{"compound": "Bi2Fe4O9", "space_group": "Pbam, orthorhombic", "method": "r2SCAN+U", "bulk modulus [GPa]": 90, "experiment": "bulk modulus = 74 GPa (X-ray diffraction in a diamond anvil cell)"}
{"compound": "MgTiV2N4", "space_group": "P-3m1, trigonal", "method": "r²SCAN", "bulk modulus [GPa]": 275}
{"compound": "LaAuSn", "space_group": "F-43m", "system": "no spin", "method": "r²SCAN", "bulk modulus [GPa]": 75}
{"compound": "RhAgCd2H2", "space_group": "P4/mmm, tetragonal", "method": "r²SCAN", "bulk modulus [GPa]": 109}
{"compound": "TbMg8", "space_group": "P-3m1, trigonal", "system": "nonmagnetic calculation", "method": "GGA-PBE", "bulk modulus [GPa]": 35}
{"compound": "Cs2Hg(SeO3)2", "space_group": "R-3m", "method": "r²SCAN", "bulk modulus [GPa]": 41}
{"compound": "PbBi2Se4", "space_group": "R-3m, rhombohedral", "method": "r2SCAN+rVV10", "bulk modulus [GPa]": 37}
{"compound": "LaZnGa", "space_group": "P6_3mc, hexagonal", "method": "r²SCAN", "bulk modulus [GPa]": 66}
{"compound": "ScCr2O3Cl3", "space_group": "Pmmn, orthorhombic", "method": "r2SCAN+rVV10", "bulk modulus [GPa]": 44}
{"compound": "UW3N6", "space_group": "P63/mcm", "method": "r²SCAN", "bulk modulus [GPa]": 250}
{"compound": "Sc2NiB6", "space_group": "P4/mbm, tetragonal", "method": "GGA-PBE", "bulk modulus [GPa]": 196}
{"compound": "rock salt rubidium chloride", "method": "r²SCAN", "bulk modulus [GPa]": 17, "experiment": "bulk modulus = 15.6 GPa (NaCl structure, 298 K, adiabatic)"}
{"compound": "TlAgO2", "space_group": "R-3m", "method": "r2SCAN+rVV10", "bulk modulus [GPa]": 110}
{"compound": "ScCuB4", "space_group": "Cmmm, orthorhombic", "method": "GGA-PBE", "bulk modulus [GPa]": 192}
{"compound": "Y2BiO2", "space_group": "I4/mmm, tetragonal", "method": "r²SCAN", "bulk modulus [GPa]": 76}
{"compound": "Cs2LiBiF6", "space_group": "Fm-3m, cubic", "system": "nonmagnetic calculation", "method": "r2SCAN+rVV10", "bulk modulus [GPa]": 42}